Simulation summary

Compound & Space group & Case & Theory & Remark & Theoretical largest E$_g$ near the Fermi energy [eV] & Theoretical ε(lowest unoccupied) − ε(highest occupied) [eV] & lab value \\
\hline
orthorhombic RbH$_3$O$_2$ & Cmc2$_1$, #36 & Na incorporated on the Rb sublattice, 1 of 6 replaced & DD-r2SCANH & - & 8.338 & 8.338 & - \\
triclinic ThTlTe$_2$Cl & P$\bar{1}$, #2 & - & B3PW91 & - & 2.558 & 2.558 & - \\
C-type Lu$_2$Si$_2$O$_7$ & - & La incorporated on the Lu sublattice, 1 of 6 replaced & DSH & - & 8.493 & 8.493 & undoped Lu2Si2O7 (C2/m): optical gap = 7.15 eV (10 K, exciton peak in synchrotron VUV luminescence excitation) \\
RbAg3Br6 & P1 & neutral Br vacancy (site 1 of 6), 30-atom cell & SOGGA11 & doubtful: the moment doesn't fit the electron count, so bands are partly filled on this k-mesh & 2.414 & 0.000 & - \\
tetragonal Ba$_2$AuInO$_4$ & P4/mmm, #123 & neutral vacant Ba site, supercell of 32 atoms & r2SCAN+rVV10 & doubtful: the moment doesn't fit the electron count, so bands are partly filled on this k-mesh & 2.102 & 0.000 & - \\
orthorhombic Ca$_3$VN$_3$ & Cmcm, #63 & Sn incorporated on the vanadium sublattice, 1 of 4 replaced & DFT-LDA & - & 0.490 & 0.000 & - \\
monoclinic ordered Mg$_{0.5}$Zn$_{0.5}$Se & Cm, #8 & neutral Mg-on-Zn antisite (site 3 of 3), supercell of 24 atoms & HSE06 hybrid DFT & - & 3.047 & 3.047 & - \\
tetragonal AlN & P4$_2$/mnm, #136 & Sc incorporated on the Al sublattice, 1 of 32 replaced & r2SCAN0 & - & 6.221 & 6.221 & undoped AlN (P63mc): band gap = 6.02 eV (298 K, direct) \\
orthorhombic ZnSiO$_3$ & Pnma, #62 & - & r2SCAN+D3(BJ) & - & 4.755 & 4.755 & - \\
orthorhombic ordered In$_{0.5}$Al$_{0.5}$N & Pmn2$_1$, #31 & - & HSE06 hybrid DFT & - & 2.222 & 2.222 & In0.5Al0.5N (alloy, wurtzite, P63mc): optical gap = 2.56 eV (film, sputtered on sapphire, degenerate n-type 10^20-10^21 cm-3, Burstein-Moss shifted) \\
triclinic In$_3$Al$_3$P$_5$As & P1, #1 & - & r2SCAN meta-GGA & - & 1.863 & 1.863 & - \\
cubic LiZrNiIn & F$\bar{4}$3m, #216 & Cu incorporated on the Ni sublattice, 1 of 8 replaced & r2SCAN meta-GGA & - & 0.655 & 0.000 & - \\